Computed values

## Ag2ZnF4 (I4/mmm)
r²SCAN results
remark: without LO-TO splitting
highest-frequency Γ mode without LO–TO splitting: 485 cm-1

## BaRu2Sb2 (I4/mmm)
r²SCAN results
room-temperature resistivity: 33.6 μΩ·cm

## BaCd2P2 (P-3m1)
r²SCAN results
theoretical density: 5.47 g/cm³
energy relative to the most stable decomposition products: -85 meV/atom
cohesion energy: 2.95 eV atom⁻¹

## LiMgAuIn (F4̄3m), wavelength: 633, thickness: 10
GGA-PBEsol results
red–green coordinate a*: -12
b*: -13
CIELAB chroma C*ab: 18
solar absorptance of a flat surface: 33 %
luminous transmittance in daylight (10 nm film): 28 %
width of the photon-energy range with indefinite permittivity: 0.00 eV

## PtSbSe (P213)
r²SCAN results
mean atomic volume: 21.7 A^3/atom

## KCaAs (P4/nmm)
r²SCAN+rVV10 results
theoretical Kane energy parameter of the lowest vertical band-to-band transition: 0.00 eV
theoretical blueshift of the optical absorption onset from the electronic band gap: 0.23 eV

## Tl₂TiO₃ (P2₁/m)
r²SCAN+rVV10 results
heat of formation: -2.06 eV atom⁻¹

## YbH₂ (P6̄2m)
GGA-PBEsol results
PBEsol temperature derivative of pressure at constant volume and 300 K: 2.32 MPa/K

## Rb₂TlSbBr₆ (Fm3̄m)
a calculation of effective masses (r²SCAN on HSE06's structure, without spin-orbit coupling) results
average hole effective mass: 0.159 m₀
conduction-band density of states effective mass: 1.029 m₀
lightest principal electron mass: 0.307 m₀
electron effective mass in the heaviest direction: 0.307 m₀
energy of the next band above the CBM at the same k-point, relative to the CBM: 0.00 eV
hole density-of-states effective mass: 0.15 m₀

## NbOCl₂ (C2), gap: HSE06, wavelength: 468, thickness: 500
r²SCAN+rVV10 with independent particles and HSE06's gap, where absorption reaches 1 per μm results
remark: by direct transitions alone, 0.20 eV above the indirect gap
absorption onset (α = 1 μm⁻¹): 2.05 eV

## V₂O₅ (Pnma)
r²SCAN+rVV10 results
total magnetic moment per atom: 0.00 Bohr magnetons per atom

## Li2NiP (P63/mmc)
GGA-PBE results
mean atomic volume: 12.9 A^3/atom

## HgBF₄ (C2/m)
r²SCAN, on the structure from HSE06, of the electrons alone, at long wavelengths results
n (r²SCAN): 1.547
birefringence Δn (r2SCAN): 0.233

## BaInSnH (P3m1)
an independent-particle absorption spectrum (r²SCAN, shifted to G0W0's gap) results
spread in the absorption edge across light polarizations: 0.59 eV
theoretical maximum solar cell efficiency for a film 500 nm thick: 25.5 %
α at λ = 1064 nm: 3.34 per μm
birefringence (λ = 1064 nm): 1.027
optical constant n at 1064 nm: 4.24
theoretical blueshift of the optical absorption onset from the electronic band gap: 0.04 eV

## BaSi2B2O8 (P-3)
r²SCAN results
remark: without LO-TO splitting
highest-frequency Γ mode without LO–TO splitting: 1298 cm-1

## monoclinic Cu₂SiS₃
HSE06 results
mean atomic volume: 17.8 A^3/atom

## RaMg(CO₃)₂ (R3̄m)
r²SCAN results
total magnetic moment per atom: 0.00 Bohr magnetons per atom

## CeThOsIr (Amm2)
r²SCAN results
theoretical E_gap: 0.00 eV

## MgSc₂Te₂Br₄ (C2/m)
r²SCAN+rVV10 results
remark: or more
electron effective mass in the heaviest direction: 50 m₀

## NaZnP (P6̄m2), element: Na
r²SCAN, harmonic results
r2SCAN-calculated lowest optical vibrational frequency at Γ (minus sign for imaginary modes): 116 cm-1
highest optical phonon frequency at the Gamma point calculated with r2SCAN without LO/TO splitting: 349 cm-1
lowest cell-doubling phonon frequency (r2SCAN, negative if imaginary): 35 cm-1
max. imag. phonon freq. (r2SCAN, listed as negative, 0 if none): 0 cm-1
highest lattice vibrational frequency from the r2SCAN meta-GGA: 393 cm-1
first moment of the normalized r2SCAN phonon density of states: 177 cm-1

## Ca₃Al₄Si₄ (Immm)
r²SCAN results
solar absorptance of a flat surface: 34 %
Q_LSP (−ε′/ε″) at 300 nm: 0.81
R at 300 nm: 64 %
luminous transmittance in daylight (10 nm film): 21 %
difference in reflectivity between polarization directions at a wavelength of 300 nm: 12 points

## TlPb₃Se₃F (P3m1)
r²SCAN+rVV10 results
mean atomic volume: 26.9 A^3/atom

## Rb₂ZnTiO₄ (Cmc2₁)
r²SCAN results
theoretical density: 3.99 g/cm³
cohesion energy: 4.73 eV atom⁻¹

## chalcopyrite ZnSiAs₂ (I4̄2d)
HSE06 results
theoretical direct band gap: 1.78 eV
theoretical density: 4.66 g/cm³
energy relative to the most stable decomposition products: -101 meV/atom
measured: smallest direct gap 2.12 eV (300 K, reflectance spectra), density 4.69 g/cm³ (chalcopyrite, pycnometric)

## MoCdZn8 (P-3m1)
r²SCAN results
theoretical E_gap: 0.00 eV

## Y₂Rh₄TlPb (R3̄m)
r²SCAN results
total magnetic moment per atom: 0.10 Bohr magnetons per atom

## Li₂HgSiTe₄ (I4̄)
HSE06 results
theoretical E_gap: 2.39 eV

## Ge2N3H (Cmc21)
r²SCAN, of the electrons alone results
refractive index n: 2.054
refractive index anisotropy (Δn): 0.028

## BaMnAsF (P4/nmm)
r²SCAN+rVV10, averaged at 300 K results
average hole effective mass: 0.72 m₀

## zinc-blende CuBr
r²SCAN results
r2SCAN-calculated ε_inf: 5.10
measured: electronic permittivity 4.06

## FeRuP₈ (C2)
r²SCAN results
total magnetic moment per atom: 0.00 Bohr magnetons per atom

## Mg₂Ga (Pnma)
r²SCAN results
theoretical density: 3.31 g/cm³
energy relative to the most stable decomposition products: 17 meV/atom
cohesion energy: 2.22 eV atom⁻¹
electronic density of states at the Fermi level N(EF): 0.30 per eV per atom
measured: Mg2Ga (P-62c): density 3.25 g/cm³ (single crystal, X-ray density)